We ran HSE on H in an interstitial position in SiS2-type beryllium iodide and found that its ε(+1/-1) − Ev is 1.67 eV and its Ec − ε(+1/-1) is 3.11 eV. When KPa(AsO4)2 (space group P-3m1) is calculated with r²SCAN, the E_hull is 19 meV atom⁻¹, the cohesive energy per atom is 5.16 eV/atom, the density ρ is 4.38 g/cm³ and the spin-orbit-corrected formation energy per atom is -2.199 eV/atom. In experiments on GdInO3 (P63cm), the volume is 14.27 Å³/atom (273 K, diffraction). We ran r²SCAN on hexagonal gadolinium indate and found that its atomic volume is 14 Å³/atom. We ran r²SCAN+rVV10 on Hf2SbTe2 (space group R-3m) and found that its strain ε of the layer when freed from the bulk is 0.0 %, its bulk interlayer spacing is 10.10 Å and its shortest interatomic distance between layers is 3.99 Å. When HfTeSe (space group C2/m) is calculated with r²SCAN+rVV10, the E_exfol is 18.7 meV/Å^2, the energy per atom required to isolate a layer from the bulk is 81 meV atom⁻¹ and the ionisation energy of the monolayer is 5.05 eV. When the (001) surface of TiAsTe (space group Immm) (ending in Te over Ti) is calculated with r²SCAN, the direction-averaged surface stress (tensile positive) is 0.5 N/m. We ran r²SCAN with HSE06 band edges on substitutional Al on the Be site in wurtzite beryllium telluride (under the most favorable growth conditions for the defect) (remark: further charges may be stable) and found that its formation energy (charge +1, Fermi level at VBM) is -0.55 eV and its formation energy (charge -1, Fermi level at VBM) is 4.16 eV. When the Ba9Ge4O(001) surface (space group I4/m) (top layer Ba9Ge4O, then Ba9Ge4O, from the bulk band edges) is calculated with HSE, the VBM depth below vacuum is 2.6 eV. We ran r²SCAN on the (001) surface plane of LaRh intermetallic (space group Cmcm) (top layer LaRh, then LaRh) and found that its direction-averaged surface stress (tensile positive) is 1.3 N/m. We ran r²SCAN+rVV10 with HSE06 band edges on H in an interstitial position in HgCdSeS (space group R3m) and found that its ε(+1/0) − Ev is 0.69 eV and its donor ionization energy (+1/0) is 0.01 eV. We ran r²SCAN on the (103) surface plane of Ti2Bi intermetallic (space group I4/mmm) (top layer half a layer of Ti, then Ti and Bi) and found that its magnetic moment within the atomic spheres of the uppermost Ti atoms is 0.71 Bohr magnetons. We ran r²SCAN with HSE06 band edges on substitutional S on the P site in zinc tetraphosphide (space group P41212) (8b site (0.01, 0.9, 0.13), under growth conditions most favorable to the defect) and found that its midgap formation energy is 1.06 eV. We ran r²SCAN on the n = 2 Ruddlesden–Popper Sr3Ti2O7(101) surface (top layer half a layer of O, then TiO, O and Sr, from the bulk band edges) and found that its VBM depth below vacuum is 5.3 eV. We ran r²SCAN on the (001) surface plane of W17O47 (tungsten oxide) (space group P2/m) (top layer W, then O and O and, on the other side, top layer O, then O and WO) and found that its average surface energy is 0.99 J/m² and its average isotropic surface stress (positive = tensile) is 0.9 N/m. We ran r²SCAN on the (0001) surface of Hf3Ti3NiSb2 (space group P-62m) (ending in Ti3Sb2 over Hf3Ni and, on the other side, ending in Hf3Ni over Ti3Sb2) and found that its average surface energy is 1.89 J/m² and its average isotropic surface stress (positive = tensile) is 1.0 N/m. When the Ag3Sn2Ge3P6(211) surface (space group I-43m) (top layer Ge2P2, then 2 Ag, from the bulk band edges) is calculated with HSE, the E_vac − E_CBM is 4.4 eV. We ran r²SCAN on a hole trapped by its own lattice distortion in BiRuSe (bismuth ruthenium selenide) (space group P21/c) (remark: no self-trapped carrier was found) and found that its EST is 0.00 eV. When H in an interstitial position in Sc2In4O9 (scandium indium oxide) (space group P-3c1) is calculated with DD-RSH-CAM (remark: further charges may be stable), the ε(+1/-1) − Ev is 4.99 eV and the Ec − ε(+1/-1) is 0.06 eV. When substitutional Fe on the Si site in SiSeS (space group Cmmm) is calculated with r²SCAN+rVV10 with HSE06 band edges (remark: further charges may be stable), the unpaired-electron count n_unp at a net charge of +1 is 1, the unpaired-electron count n_unp at a net charge of 0 is 4, the unpaired-electron count n_unp at a net charge of -1 is 5 and the unpaired-electron count n_unp at a net charge of -2 is 4. When the (111) surface of Cs2KMn3F12 (space group C2/c) (ending in CsF (out of CsF2) over F, CsF (out of CsF2) and F and, on the other side, ending in F (out of CsF2) over F (out of CsF2) and 2 F) is calculated with r²SCAN+U, the average surface energy is 0.32 J/m² and the average isotropic surface stress (positive = tensile) is 0.3 N/m. We ran r²SCAN on the (101) surface plane of Bi2TiO5 (bismuth titanium oxide) (space group Pnma) (top layer O, then Ti and 2 O, from the bulk band edges) and found that its VBM depth below vacuum is 5.7 eV. When the (01-1) surface of Zn2V2O7 (space group P-1) (ending in O over 2 O, from the bulk band edges) is calculated with HSE, the VBM depth below vacuum is 8.2 eV. When H in an interstitial position in LuY3O6 (lutetium yttrium oxide) (space group C2) (under the most favorable growth conditions for the defect) is calculated with r²SCAN with HSE06 band edges, the formation energy (charge +1, Fermi level at VBM) is -1.89 eV and the formation energy (charge -1, Fermi level at VBM) is 4.75 eV. We ran r²SCAN with HSE06 band edges on substitutional C on the O site in hexagonal lithium peroxide (space group P63/mmc) (remark: further charges may be stable) and found that its unpaired-electron count n_unp at a net charge of +1 is 1, its unpaired-electron count n_unp at a net charge of 0 is 0.00 and its unpaired-electron count n_unp at a net charge of -2 is 0.00.